DFT results

We ran MS2 on a nanosheet of Ge2CrMoTe6 and found that its IP is 5.24 eV.

When the B4 magnesium sulfide(10-10) surface (10.5 Å thin film) is calculated with PBEsol, the IP is 6.44 eV.

We ran LDA on the trigonal PbAl2HfO6(11-20) surface [P-3m1, no. 164] (5.2 Å thin film) and found that its IP is 5.07 eV.

When a nanosheet of β-gallium(II) sulfide (3-layer stack) is calculated with PBE+D3(BJ), the IP is 5.79 eV. In experiments on GaS (P63/mmc), the ionisation energy is 6.5 eV.

We ran PBEsol on the (11-20) surface of rhombohedral ZnSnN2 (zinc tin nitride) [R3m, no. 160] (6.8 Å thin film) and found that its IP is 5.11 eV.

When a nanosheet of α-germanium monosulfide (1 layer thick) is calculated with rev-vdW-DF2, the IP is 5.11 eV. In the lab, GeS (orthorhombic (GeS-type, Pnma)) shows an ionisation energy of 5.7 eV (photoemission).

We ran PBE on the tetragonal silver gallium sulfide(1 1 0) surface (6.1 Å thin film) and found that its IP is 5.99 eV.

We ran r2SCAN on the (11-20) surface of CdPbSTe [R3m] (4.2 Å film) and found that its IP is 5.33 eV.